Mn$_2$GaAlSn$_2$ (space group P4mm, #99), neutral tin-site vacancy (next to 4 Al, 1 Ga and 4 Mn), 24-atom cell, from the pure elements
functional: r²SCAN
energy of formation: 1.8 eV

Cd$_5$S$_2$SeTe$_2$ (space group Cm, #8), neutral sulfur-site vacancy (site 1 of 2), 30-atom cell, from the pure elements
functional: GGA-PBEsol
energy of formation: 2.7 eV

CuAu-ordered GaAlN$_2$ (space group P-4m2, #115), neutral gallium antisite on the aluminum site, 32-atom cell, from the pure elements
functional: PET-OMat-S (machine-learned potential)
energy of formation: 1.9 eV

BaCa$_2$PbO (space group P4/mmm, #123), neutral barium-site vacancy, 30-atom cell, from the pure elements
functional: MACE-MPA-0+D3(BJ) (machine-learned potential)
energy of formation: 2.0 eV

AlBN2 (space group R3m), neutral Al vacancy, 28-atom cell, from the pure elements
functional: r²SCAN
energy of formation: 7.6 eV

ZrTiN$_2$ (space group P4/mmm, #123), neutral titanium-site vacancy, 32-atom cell, from the pure elements
functional: GGA-PBE
energy of formation: 2.5 eV

Au3Ag3In2 (space group P2), neutral Ag vacancy (site 1 of 3), 32-atom cell, from the pure elements
functional: GGA-PBEsol
energy of formation: 0.5 eV

TaWC$_2$ (space group P-6m2, #187), neutral tantalum antisite on the tungsten site, 32-atom cell, from the pure elements
functional: PET-MAD-S 1.6 (machine-learned potential)
energy of formation: -1.4 eV

W$_4$S$_5$Se$_3$ (space group Pm, #6), neutral tungsten interstitial, 24-atom cell, from the pure elements
functional: SevenNet-0+D3(BJ) (machine-learned potential)
energy of formation: 2.4 eV

GeSiO4 (space group I-4), neutral Si vacancy, 30-atom cell, from the pure elements
functional: GGA-PBE
energy of formation: 11.7 eV

ScGaN$_2$ (space group R-3m, #166), neutral gallium antisite on the scandium site, under +1% of biaxial strain in the (0001) plane ({111} on the underlying cubic axes), 28-atom cell, from the pure elements
functional: SevenNet-l3i5 (machine-learned potential)
energy of formation: 3.8 eV

Cu$_2$Cd$_3$Sn$_3$O$_8$ (space group C2, #5), neutral cadmium antisite on the tin site (site 1 of 2), 32-atom cell, from the pure elements
functional: vdW-DF-cx
remark: doubtful: it includes the strain energy of another functional's geometry
energy of formation: 1.1 eV

Ti$_2$SiGe (space group P2/m, #10), neutral titanium-site vacancy, 24-atom cell, from the pure elements
functional: GGA-PBE
energy of formation: 1.8 eV

copper diphosphide (CuP$_2$) (space group P2$_1$/c, #14), neutral phosphorus-site vacancy (5-fold site), 24-atom cell, P-rich
functional: GGA-PBE
energy of formation: 2.1 eV

niobium metal (Nb) (space group Im-3m, #229), neutral vacancy, 32-atom cell, from the pure elements
functional: EAM (force field)
energy of formation: 3.2 eV
experimental value: Nb (Im-3m): vacancy formation energy 2.65 eV (by positron annihilation)

CSi$_3$ (space group P-4m2, #115), neutral carbon-site vacancy, 32-atom cell, Si-rich
functional: PET-OMAD-S (machine-learned potential)
energy of formation: 1.9 eV

MgZn$_5$O$_6$ (space group R3, #146), neutral zinc-site vacancy (site 2 of 3), 24-atom cell, from the pure elements
functional: PW91
remark: doubtful: it includes the strain energy of another functional's geometry
energy of formation: 6.0 eV

GeSi2O6 (space group C2), neutral Li interstitial, 36-atom cell, from the pure elements
functional: MACE-MPA-0 (machine-learned potential)
energy of formation: -1.8 eV

SrPd$_5$ (space group P6/mmm, #191), neutral palladium-site vacancy (8-fold site), 36-atom cell, Pd-rich
functional: vdW-DF-cx
remark: doubtful: it includes the strain energy of another functional's geometry
energy of formation: 1.4 eV

trigonal selenium (space group P3$_1$21, #152), neutral interstitial hydrogen atom, under +3% of biaxial strain in the (0001) plane, 27-atom cell, from the pure elements
functional: PET-OMat-S+D3(BJ) (machine-learned potential)
energy of formation: 0.7 eV

Mo$_4$Se$_7$Te (space group Pm, #6), neutral molybdenum-site vacancy (site 2 of 4), 24-atom cell, from the pure elements
functional: PET-OMAD-S (machine-learned potential)
remark: doubtful: it includes the strain energy of another functional's geometry
energy of formation: 4.3 eV

wurtzite boron phosphide (space group P6$_3$mc, #186), neutral boron antisite on the phosphorus site, 36-atom cell, B-rich
functional: SevenNet-0 (machine-learned potential)
energy of formation: 1.0 eV

MoB4 (space group Immm), neutral B vacancy, 40-atom cell, B-rich
functional: r²SCAN
energy of formation: 2.4 eV

GaAl$_5$Sb$_6$ (space group Pm, #6), neutral antimony-site vacancy (site 6 of 6), 24-atom cell, from the pure elements
functional: PBE+D3
remark: doubtful: it includes the strain energy of another functional's geometry
energy of formation: 3.3 eV

Mg2CdZn3S6 (space group P3m1), neutral S vacancy (site 2 of 6), 36-atom cell, from the pure elements
functional: GGA-PBE
energy of formation: 3.7 eV

orthorhombic osmium diboride, neutral osmium-site vacancy, 24-atom cell, Os-rich
functional: GGA-PBE
remark: doubtful: it includes the strain energy of another functional's geometry
energy of formation: 3.0 eV

CsMnSb (space group P4/nmm), neutral Sb vacancy, 24-atom cell, from the pure elements
functional: MACE-MPA-0 (machine-learned potential)
remark: doubtful
energy of formation: 2.9 eV

GaAl$_2$P$_3$ (space group P3m1, #156), neutral phosphorus antisite on the gallium site, 24-atom cell, from the pure elements
functional: PBE+D3(BJ)
remark: doubtful: it includes the strain energy of another functional's geometry
energy of formation: 2.6 eV

Zr4C3N (space group Pm-3m), neutral C-on-N antisite, 32-atom cell, from the pure elements
functional: GGA-PBE
energy of formation: 1.9 eV

PtSeTe (space group P3m1, #156), neutral interstitial fluorine atom, 27-atom cell, from the pure elements
functional: vdW-DF-C09
remark: doubtful: it includes the strain energy of another functional's geometry
energy of formation: -0.7 eV

ordered In0.5Ga0.5AlO3 (space group R3), neutral V_Al (site 1 of 2), 40-atom cell, chemical potentials of the pure elements
functional: SevenNet-l3i5 (machine-learned potential)
energy of formation: 11.1 eV

MgAgAs-type YAuPb, neutral gold-site vacancy, 24-atom cell, from the pure elements
functional: GGA-PBEsol
energy of formation: 1.6 eV